B3LYP run on rhombohedral KIO3 finished: formation energy per atom = -0.87 eV atom⁻¹ [measured: KIO3 (P1): formation enthalpy = -508 kJ/mol (298 K)]
vdW-DF-cx run on chalcopyrite LiGaTe2 in I-42d finished: formation energy per atom = -0.57 eV atom⁻¹
vdW-DF3-opt2 run on tetragonal FeTe in P4/nmm finished: formation energy per atom = -0.03 eV atom⁻¹
PBE0 run on tetragonal CsAuBr3 perovskite finished: formation energy per atom = -0.99 eV atom⁻¹
vdW-DF-cx run on L12 CrPt3 in Pm-3m finished: formation energy per atom = -0.24 eV atom⁻¹
HSEsol run on galenobismutite (PbBi2S4) finished: formation energy per atom = -0.43 eV atom⁻¹
vdW-DF3-opt2 run on defect chalcopyrite HgGa2S4 in I-4 finished: formation energy per atom = -0.57 eV atom⁻¹
DFT (PBE) run on CsYTe3O8 in R-3 finished: formation energy per atom = -1.69 eV atom⁻¹
BEEF-vdW run on Pd-Ga compound Pd2Ga in Pnma finished: formation energy per atom = -0.60 eV atom⁻¹ [measured: formation enthalpy = -193.2 kJ/mol (powder, direct synthesis calorimetry)]
HSE06+D3 run on andradite (Ca3Fe2Si3O12) finished: formation energy per atom = -2.89 eV atom⁻¹ [measured: formation enthalpy = -5771 kJ/mol, or -2.9906 eV/atom (andradite, 298.15 K)]
r2SCAN meta-GGA run on ScNi in Pm-3m finished: formation energy per atom = -0.48 eV atom⁻¹ [measured: formation enthalpy = -89.3 kJ/mol, or -0.463 eV per atom (give or take 0.024, by direct synthesis calorimetry)]
PBE+U run on FeSO4 in Pnma finished: formation energy per atom = -1.74 eV atom⁻¹ [measured: FeSO4 (phase not stated): formation enthalpy = -1.604 eV/atom (298 K)]